HSE06 predicts that rhombohedral BaTiO3 in R3m (+1% uniaxial strain along [0001]) has a calculated band gap of 4.05 eV. Experiment gives unstrained BaTiO3 (tetragonal, P4mm) a band gap of 3.3 eV.
mBJ predicts that monoclinic ordered Cd0.625Hg0.375Te in Pm (Pm order with 50% unlike pairs) has a calculated band gap of 0.93 eV.
r2SCAN gives pyrochlore Yb2Ti2O7 (remark: 4f levels left out) a calculated band gap of 3.13 eV.
LDA predicts that monoclinic ordered In0.25Ga0.75N in Pm (+2% uniaxial strain along [010]) has a calculated band gap of 0.84 eV. In the lab, In0.25Ga0.75N (alloy, wurtzite, P63mc) shows a band gap of 2.71 eV (film, spectroscopic ellipsometry).
PBE gives orthorhombic Ag2CuSn in Pmn21 (+6.75% shear strain between [001] and [100]) a calculated band gap of 0.00 eV.
PBEsol gives a freestanding sheet of ordered GaSe0.25S0.75 (-0.8% uniaxial strain in its plane, at right angles to a shortest lattice vector) a calculated band gap of 2.41 eV.
LDA predicts that hexagonal ordered K0.5Li0.5Se in P63/mmc (on the lattice of KLiS2) has a calculated band gap of 0.00 eV.
HSE06 gives tetragonal ordered InAs0.8Sb0.2 in I-4m2 a calculated band gap of 0.31 eV.